Computed values

With PBE+D3(BJ), we obtain for AlCl3 (aluminum chloride) (space group C2/m) a hole mass (harmonic mean over directions) of 1.538 m_e.
With PBEsol, we obtain for the (001) facet of monoclinic bismuth sulfide (BiS<sub>2</sub>) (space group C2/m, No. 12) (22.0 Å slab) an electron affinity of 3.91 eV.
Calculations on the P<sub>Fe</sub>[0] defect in filled skutterudite LaFe<sub>4</sub>P<sub>12</sub> (simulation box of 34 atoms) with rVV10 (remark: doubtful: the average over energy may be far from the value at the Fermi level itself, and can even change the other way) yield a density of states within about 0.4 eV of the Fermi level of 0.139 states/eV per atom.
In experiments on Cd0.2Zn0.8Se (alloy, zincblende, F-43m), the band gap is 2.37 eV (film, 300 K, spectroscopic ellipsometry). Calculations on the I<sub>Se</sub> defect (site 5 of 5) in monoclinic ordered Cd<sub>0.2</sub>Zn<sub>0.8</sub>Se (space group Cm, No. 8) (1-in-15 replacement) with HSE06 yield a calculated widest gap near the Fermi level of 1.801 eV and a calculated gap between filled and empty levels of 0.000 eV.
Calculations on orthorhombic RuCuAl<sub>2</sub> intermetallic (space group Cmmm, No. 65) with PBEsol yield a density of states within about 0.4 eV of the Fermi level of 0.309 states/eV per atom.
With PET-OMAD-S (machine-learned potential), we obtain for the Ca<sub>Sc</sub> defect in orthorhombic scandium aluminum nitride (Sc<sub>2</sub>AlN<sub>3</sub>) (space group Immm, No. 71) (1-in-10 replacement) a substitution energy of 3.25 eV.
Calculations on the Li<sub>Sb</sub>[0] defect in cubic lithium palladium antimonide (LiPd<sub>2</sub>Sb) (space group Fm-3m, No. 225) (simulation box of 32 atoms) with r2SCAN yield a density of states within about 0.4 eV of the Fermi level of 0.390 states/eV per atom.
Calculations on the S<sub>Se</sub>[0] defect (site 2 of 3) in monoclinic ordered InSe<sub>0.5</sub>S<sub>0.5</sub> (space group Cm, No. 8) (simulation box of 36 atoms) with PBE+D3(BJ) yield a mean outward shift of the defect site's first shell of neighbours of -0.036 Å and a largest shift of a host atom of 0.040 Å.
Calculations on monoclinic ordered W<sub>0.75</sub>Mo<sub>0.25</sub>S<sub>1.75</sub>Te<sub>0.25</sub> (space group Cm, No. 8) with PBE0@PBE yield a calculated smallest direct gap of 2.661 eV.
With r2SCAN, we obtain for the Ag<sub>Pd</sub>[0] defect in orthorhombic silver palladium oxide (Ag<sub>2</sub>PdO<sub>2</sub>) (space group Immm, No. 71) (simulation box of 35 atoms) a calculated gap between filled and empty levels of 0.000 eV.
With optB88-vdW, we obtain for the (10-11) surface of Li2HfN2 (space group P-3m1) (10.0 Å film) an ionization energy of 3.71 eV.
With PBEsol, we obtain for rhombohedral RhCo intermetallic (space group R-3m, No. 166) a lattice constant a of 2.604 Å, a lattice constant c of 12.48 Å, a density of 11.00 g/cm³, a mean distance to the nearest neighbour of 2.567 Å and a shortest distance between two atoms of 2.567 Å.